DFT results

monoclinic WMoO4 (space group Cm), two-dimensional (2D) nanosheet, 1-layer slab by r²SCAN+rVV10 => valence band maximum below the vacuum level 6.90 eV
orthorhombic V3CrO8 (space group Cmmm), Ta on the vanadium site (site 2 of 2), 1-in-6 replacement by PBEsol => substitution energy -1.68 eV
hexagonal dicobalt phosphide by LAK => density of states within about 0.4 eV of the Fermi energy 0.581 states/eV per atom, near-EF spin polarization -30.09 %, largest single-site spin moment (m_max) 1.412 μ_B
trigonal InBP2(11-20) surface (space group P3m1), 5.5 Å thick by WC (remark: doubtful: it includes the strain energy of another functional's geometry) => surface energy γ 0.35 J/m2
rhombohedral InAlPSb(11-20) surface (space group R3m), 4.3 Å thick by PBEsol => surface energy γ 0.53 J/m2
orthorhombic Fe2CoNiB2 (space group Fmm2) by LDA (remark: doubtful) => net magnetic moment μ 0.47 μB per atom
orthorhombic MoReS4 (space group Pmma), two-dimensional (2D) nanosheet, 1-layer slab by LDA (VWN) => density of states within about 0.2 eV of the Fermi energy 0.509 states/eV per atom
orthorhombic YAlSi (space group Cmcm) by PET-OMat-S (machine-learned potential) => E_f -0.62 eV atom⁻¹
tetragonal barium aluminum niobate (space group P4/mmm) by HSE06@PBE => calculated band-gap energy 2.38 eV
MnS2 (space group Pa-3), (001) surface, 5.4 Å film by PBEsol => surface energy γ 0.99 J/m2
delafossite copper(I) aluminate (space group R-3m), Mn on the Cu site, 1-in-7 replacement by r2SCAN => calculated largest energy gap near the Fermi level 0.649 eV, calculated electronic gap between occupied and empty levels 0.492 eV
Sn (space group Fm-3m) by PET-OMat-S (machine-learned potential) => V/N 28.0 A^3/atom [experiment: Sn (I41/amd): volume = 27.05 Å³/atom (diffraction)]